[GGA-PBEsol] CaNi₂GaSi (space group I4mm): electron-phonon resistivity at 300 K = 15.1 μΩ cm
[r²SCAN] TlCdSbCl₆ (space group P312): a = 6.891 Å, cell length c = 6.954 Å, crystallographic density D_x = 3.781 g/cm^3, mean distance to the closest neighbouring atom = 2.711 Å
[vdW-DF-cx] MnRuP₄ (space group P2/m), lattice fixed to that of MnRuAs₄: computed electronic band gap = 0.00 eV
[MACE-MPA-0 (machine-learned potential)] Pt₂IrAg (space group Pmmm): G_Hill = 67.29 GPa, E_Hill = 180.7 GPa, VRH Poisson's ratio = 0.343, speed of sound (longitudinal, polycrystalline) = 3.921 km/s, transverse sound velocity v_t of the polycrystalline aggregate = 1.919 km/s, elastic Debye temperature θ_D = 256.4 K
[GGA-PBEsol] In3Ga2As4Sb (space group R3m), +1% biaxial strain in the (0001) plane: softest optical mode frequency at q = 0 (negative if unstable) = 27.92 1/cm
[rev-vdW-DF2] GeSiC2 (space group P-6m2), +1% uniaxial strain along [11-20]: E(ε) − E(0) = 1.884 meV atom⁻¹, axial stress under uniaxial loading (tensile positive) = 4.086 GPa
[MACE-MPA-0 (machine-learned potential)] Sn₂Si₃C₄Ge (space group I4̄m2): bulk modulus B_0 = 132 GPa
[MS2] AlPS₂Te₂ (space group P1) (remark: doubtful: it includes the strain energy of another functional's geometry): formation enthalpy = -0.34 eV/atom
[GGA-PBEsol] Pt₃Ag₂Cu (space group P3̄m1), ε = +2% along [112̄0], all other strain components zero: softest optical mode frequency at q = 0 (negative if unstable) = 33.73 1/cm
[PET-OMat-S (machine-learned potential)] Fe2GeS4 (space group I-42m): bulk modulus B_0 = 34 GPa
[GGA-PBEsol] Al₃GaPSb₃ (space group Amm2): cell volume per atom = 26.7 Å³/atom
[HSE] Ba₂Sb (space group I4/mmm), -1% uniaxial strain parallel to [110]: computed electronic band gap = 0.00 eV
[r²SCAN] monoclinic gallium sesquisulfide (space group Cc), under 8 GPa: a = 10.62 Å, cell length b = 6.138 Å, cell length c = 6.803 Å, crystallographic density D_x = 4.117 g/cm^3, change in cell volume = -13.51 % [experiment: Ga2S3 (Cc): a = 11.117, b = 6.404, c = 7.03 Å (powder, X-ray diffraction, on the paper's own axes); Ga2S3 (Cc) at ambient pressure: density 3.65 g/cm³ (298 K)]
[MACE-MPA-0 (machine-learned potential)] Heusler NbCo₂Al, under biaxial strain of +0.8% in the (001) plane: cell volume per atom = 13.0 Å³/atom
[GGA-PBEsol] NaBeP (space group P4/nmm): elastic Debye temperature θ_D = 543.5 K
[r²SCAN] Sc₃PdN (space group I4/mcm): crystallographic density D_x = 5.106 g/cm^3, mean distance to the closest neighbouring atom = 2.323 Å, a = 6.153 Å, cell length c = 8.772 Å, average distance from the N site to its 6 nearest neighbors = 2.217 Å
[GGA-PBEsol] Lu3InGaN5 (space group Imm2): maximum zone-centre vibrational frequency of the computational cell = 603.5 1/cm
[GGA-PBEsol] HgMg₃S₂Te₂ (space group P3m1) (remark: without LO-TO splitting): maximum zone-center phonon frequency (no LO-TO splitting) = 358 1/cm
[r²SCAN] CsRbSe (space group F4̄3m): formation enthalpy = -1.26 eV/atom
[r²SCAN] TaNi₆Sn (space group P4/mmm), under biaxial strain of +1% in the (110) plane: out-of-plane strain normal to (110) = -0.705 %
[GGA-PBEsol] CdScAlSe₃Te (space group P1): total (electronic + ionic) dielectric constant = 10.5
[r²SCAN] Ca₂RuZn₃ (space group R3̄m): c-axis resistivity scaling figure of merit (ρ_0λ) = 17.36 10⁻¹⁶ Ω m²
[LAK] Ca2Sn2SbP (space group P4mm) (remark: doubtful: it includes the strain energy of another functional's geometry): formation enthalpy = -0.61 eV/atom
[GGA-PBEsol] MgHgC4N4S4 (space group I-4) (remark: without LO-TO splitting): maximum zone-center phonon frequency (no LO-TO splitting) = 2158 1/cm
[r²SCAN] NaInSnF₆ (space group P312), under biaxial strain of -0.5% in the (0001) plane (remark: without LO-TO splitting): maximum zone-center phonon frequency (no LO-TO splitting) = 545 1/cm
[SCAN] TaRuAs (space group F4̄3m): cell volume per atom = 17.0 Å³/atom
[GGA-PBEsol] In₄GaAsSb₄ (space group R3m): elastic Debye temperature θ_D = 207.7 K
[SevenNet-0 (machine-learned potential)] AgGa₂PTe₂ (space group I4̄m2): single-crystal elastic constant C44 = 16.87 GPa, VRH Poisson's ratio = 0.343, speed of sound (longitudinal, polycrystalline) = 3.485 km/s, transverse sound velocity v_t of the polycrystalline aggregate = 1.704 km/s, elastic Debye temperature θ_D = 188.9 K
[HSE] Cs2SnCl5I (space group I4mm): formation enthalpy = -1.54 eV/atom
[AM05] dizirconium carbide (space group P3̄m1), lattice fixed to that of Ta₂C: N(E) within ~0.2 eV of E_F = 0.712 states/eV per atom, Fermi velocity averaged over the Fermi surface = 3.554 10⁵ m/s
[mTASK] K₂TeBr₄I₂ (space group I4/m): reciprocal of the direction-averaged inverse hole effective mass = 1.213 m0
[MACE-MPA-0 (machine-learned potential)] Ba₃PtO₄ (space group I4/mmm) (remark: without LO-TO splitting): maximum zone-center phonon frequency (no LO-TO splitting) = 520 1/cm